First-principles data

HSE12 gives HfNi₄S₄ (I4̄2m) a mean atomic volume of 16 Å³/atom.
Experiment gives Co2FeIn (Fm-3m) a volume of 11.67 Å³/atom (diffraction). DFT-r2SCAN gives Heusler Co₂FeIn (Fm3̄m) a mean atomic volume of 13 Å³/atom.